First-principles data

PBEsol run on In₄CuCo₂ (C2/m, No. 12) finished: calculated band gap Eg = 0.00 eV
HSE06 run on wurtzite SnC (P6₃mc, No. 186) finished: calculated band gap Eg = 1.80 eV
B3PW91 run on CaN₆ (Fddd, No. 70), -2.4% equibiaxial strain in (100) finished: calculated band gap Eg = 5.01 eV
HISS run on C₆H₁₆Al₂Cl₄N₂ (P-1, No. 2) finished: calculated band gap Eg = 7.72 eV
mTASK run on C₁₆H₁₁N₃ (P-1, No. 2), at 1 gigapascals finished: calculated band gap Eg = 2.34 eV
r2SCAN run on Co₅W (P-62m, No. 189) finished: calculated band gap Eg = 0.00 eV
HSE06 run on Ga₄Pb₄GeS₁₂ (P-42₁c, No. 114), +3.6% equibiaxial strain in (001) finished: calculated band gap Eg = 3.32 eV; vs experiment: unstrained Ga4Pb4GeS12 (P-421c): band gap = 2.35 eV (optical spectrum)
HSE06 run on Cr₂OTeCl₂ (Pmmn, No. 59), at 1 gigapascals finished: calculated band gap Eg = 0.00 eV